## barium iron cobalt phosphide (BaFeCoP2) (space group I-4m2)
r²SCAN results
density of states within about 0.4 eV of the Fermi energy: 0.464 states/eV per atom

## titanium germanide (TiGe3) (space group Cmcm)
HSE results
density of states within about 0.2 eV of the Fermi energy: 0.250 states/eV per atom

## potassium calcium tin oxide (K2CaSnO4) (space group P2/m)
TM results
remark: doubtful
hole effective mass (harmonic mean over directions): 1.251 m₀

## gallium scandium nitride (GaSc2N3) (space group Cmcm), +1.5% equibiaxial strain in (100)
PET-OMAD-S+D3(BJ) (machine-learned potential) results
average volume per atom: 12.3 Å³ per atom

## ordered NaTaSe1.5S0.5 (space group P3m1)
DFT-LDA results
m_e*: 0.45 m₀

## lutetium trifluoride (space group Pmmn), lattice parameters set to LaF3 values
PBE0-1/3 results
calculated band gap: 9.64 eV

## PbIn2Se2Te2 (space group I-4m2)
vdW-DF-cx results
formation energy per atom: -0.26 eV atom⁻¹

## niobium lead carbide (Nb2PbC) (space group P63/mmc), lattice parameters set to Nb2GaC values
GGA-PBEsol results
density of states within about 0.2 eV of the Fermi energy: 0.405 states/eV per atom

## MnPtSn (space group F-43m), on the lattice of UPtSn
HSE03 results
net spin moment: 1.54 μ_B/atom
experimental value: unstrained MnPtSn (C1b, F-43m): saturation moment per atom = 1.14 μB

## zirconium triselenide (space group P21/m)
HSE12s results
calculated minimum direct energy gap: 1.371 eV

## iron ruthenium boride (Fe2RuB3) (space group R32)
r²SCAN results
density of states within about 0.2 eV of the Fermi energy: 0.359 states/eV per atom
modulus of rigidity (Hill average): 181.1 GPa
E_VRH: 454.2 GPa
elastic tensor component C11: 495.6 GPa
elastic tensor component C12: 182.5 GPa
elastic tensor component C13: 190.7 GPa

## Zn3Cd3Se5Te (space group P3m1), +1.6% equibiaxial strain in (0001)
GGA-PBEsol results
energy difference ΔE with respect to the unstrained lattice: 3.461 meV atom⁻¹
mean in-plane stress (negative in compression): 1.460 GPa

## ruthenium telluride (Ru2Te) (space group P63/mmc)
SevenNet-l3i5 (machine-learned potential) results
lowest Γ-point phonon frequency excluding acoustic modes (imaginary reported as negative): 88.25 cm⁻¹

## hafnium palladium nickel silicide (HfPdNi2Si4) (space group Pm)
PET-OMat-S (machine-learned potential) results
average volume per atom: 14.0 Å³ per atom

## beta-krypton difluoride, pressure: 3 GPa
HSE06+BSE results
ground-state direct-exciton binding energy: 4.141 eV
E_opt (first bright exciton): 4.533 eV

## lead cadmium tin sulfide (Pb4CdSnS6) (space group P2/m)
HSE12s results
remark: doubtful: the gap is so narrow that the bands may be inverted
m_e*: 0.13 m₀

## PdPtB (space group P2/m)
HSE results
remark: doubtful: it includes the strain energy of another functional's geometry
energy relative to the ordered Pmn21 structure: -15.15 meV atom⁻¹

## Eu6Pt2Au (space group P-31m)
PET-OMat-S (machine-learned potential) results
elastic tensor component C44: 17.85 GPa
Poisson's ratio (Hill): 0.302
polycrystalline longitudinal sound velocity: 2.501 km s⁻¹
v_t (polycrystal): 1.332 km s⁻¹
Debye temperature from elastic constants: 134.5 K

## ScSeF (space group C2/m)
r2SCAN+D3(BJ) results
remark: doubtful: two programs disagree under rev-vdW-DF2
average distance from the Sc site to the atoms in its nearest-neighbour shell: 2.175 Å

## 4H-germanium
r²SCAN results
remark: without LO-TO splitting
highest optical phonon frequency at Γ: 297 cm⁻¹
experimental value: Ge (Fd-3m): highest zone-centre phonon = 300 cm⁻¹ (at room temperature, by Raman spectroscopy, on intrinsic Ge)

## cobalt titanium silicide (CoTi2Si2) (space group C2/m)
r2SCAN+rVV10 results
calculated band gap: 0.00 eV

## Cd4Pd2GaAl (space group P-6m2), +1.2% biaxial strain in the (0001) plane
r2SCAN+rVV10 results
density of states within about 0.2 eV of the Fermi energy: 0.225 states/eV per atom

## Sc4As2Se3 (space group C2/m), +3% uniaxial strain along [010]
SG4 results
average volume per atom: 22.3 Å³ per atom

## ordered W0.75Mo0.25S1.5Se0.5 (space group P3m1)
GFN1-xTB (tight binding) results
elastic tensor component C33: 84.49 GPa
elastic tensor component C44: 11.56 GPa
Poisson's ratio (Hill): 0.257

## barium lead telluride (BaPb2Te3) (space group P-3m1)
vdW-DF2 results
K_0: 33 GPa

## CuNCO (space group Cmcm), pressure: 8 GPa
HSE06+D3 results
calculated band gap: 2.53 eV

## MnBPb (space group P21/m)
r²SCAN results
average volume per atom: 17.9 Å³ per atom

## chromium titanium carbide (Cr4TiC5) (space group R-3m)
PET-OMat-S (machine-learned potential) results
average volume per atom: 8.8 Å³ per atom

## ScTaCo4Ga2 (space group P-6m2)
HISS results
remark: doubtful
average volume per atom: 15.3 Å³ per atom

## Fe2Co3PdNi2 (space group Cmmm)
r²SCAN results
density of states within about 0.2 eV of the Fermi energy: 0.559 states/eV per atom
spin polarization near the Fermi level: -49.99 %
largest local magnetic moment (spin contribution): 3.116 μB
orbital magnetic moment of the most magnetic element: 0.055 μB

## Cr-Ir compound CrIr7 (space group Fm-3m), -1.5% equibiaxial strain in (111)
DFT-LDA results
mean in-plane stress (negative in compression): -14.54 GPa

## WPbS2Se2 (space group P-3m1), lattice parameters set to SnWS2Se2 values
SCAN results
density of states within about 0.2 eV of the Fermi energy: 0.328 states/eV per atom